| compound | symmetry | case | method | remark | result | lab value |
|---|---|---|---|---|---|---|
| post-perovskite MgGeO3 | Cmcm | - | HSE06 | - | lattice constant a 2.804 Å; lattice constant b 9.334 Å; lattice constant c 6.920 Å; density 5.315 g/cm³; mean distance to the nearest neighbour 1.925 Å; shortest distance from O to its first shell of neighbours 1.896 Å | MgGeO3 (ilmenite, R-3): density 4.97 g/cm³ |
| HfAg3 | P4/nmm | - | r²SCAN | - | lattice constant a 3.043 Å; lattice constant c 16.02 Å; density 11.24 g/cm³; mean distance to the nearest neighbour 2.917 Å | - |
| Ta3NbRu2 | Pm | - | r²SCAN | - | lattice constant a 4.502 Å; lattice constant b 4.516 Å; lattice constant c 5.362 Å; density 14.06 g/cm³; mean distance to the nearest neighbour 2.743 Å | - |
| ZrNbSiGe | Pmmm | - | r²SCAN | - | lattice constant a 3.763 Å; lattice constant b 3.824 Å; lattice constant c 4.853 Å; density 6.773 g/cm³; mean distance to the nearest neighbour 2.682 Å; shortest distance from Si to its first shell of neighbours 2.682 Å | - |
| Ca₂Cd₃Cu₂ | C2/m | -1.6% (001) biaxial strain | r²SCAN | - | lattice constant a 10.09 Å; lattice constant b 4.289 Å; lattice constant c 7.560 Å; density 6.040 g/cm³; mean distance to the nearest neighbour 2.767 Å; shortest distance from Cd to its first shell of neighbours 2.677 Å | - |
| PuRuB₄ | Cmmm | uniaxial strain ∥ [010]: +1% | GGA-PBEsol | not the ground state | lattice constant a 7.312 Å; lattice constant b 9.465 Å; lattice constant c 3.460 Å; density 10.77 g/cm³; mean distance to the nearest neighbour 1.983 Å; shortest distance from B to its first shell of neighbours 1.744 Å | - |
| CdZn₃Se₃Te | Imm2 | - | HSE06 | - | lattice constant a 8.368 Å; lattice constant b 8.389 Å; lattice constant c 11.84 Å; density 5.380 g/cm³; mean distance to the nearest neighbour 2.525 Å | - |
| Ag₂CuNTe₄ | I4̄ | - | r²SCAN | - | lattice constant a 6.317 Å; lattice constant c 10.17 Å; density 6.579 g/cm³; mean distance to the nearest neighbour 2.414 Å | - |
| Li₂CoS₂O₈ | P2₁/c | - | PBE+U | - | lattice constant a 5.020 Å; lattice constant b 8.176 Å; lattice constant c 8.901 Å; β of the conventional cell 121.3 ° | a = 4.979, b = 8.111, c = 8.783 Å (powder diffraction, on the paper's own axes) |
| PdNb2Te6 | C2/m | -4.5% uniaxial strain along [010] | r2SCAN+rVV10 | - | lattice constant a 13.88 Å; lattice constant b 3.414 Å; lattice constant c 11.37 Å; density 7.337 g/cm³; mean distance to the nearest neighbour 2.717 Å; shortest distance from Pd to its first shell of neighbours 2.634 Å | - |
| Cu₅AuAg₂In₆Sn₂ | Fmm2 | +1.2% (010) biaxial strain | r²SCAN | - | lattice constant a 7.306 Å; lattice constant b 8.341 Å; lattice constant c 20.28 Å; density 8.905 g/cm³; mean distance to the nearest neighbour 2.677 Å; shortest distance from Ag to its first shell of neighbours 2.673 Å | - |
| Nb₄Al | Fmmm | uniaxial strain ∥ [001]: +1.5% | r²SCAN | - | lattice constant a 3.386 Å; lattice constant b 4.427 Å; lattice constant c 23.54 Å; density 7.505 g/cm³; mean distance to the nearest neighbour 2.787 Å; shortest distance from Nb to its first shell of neighbours 2.787 Å | - |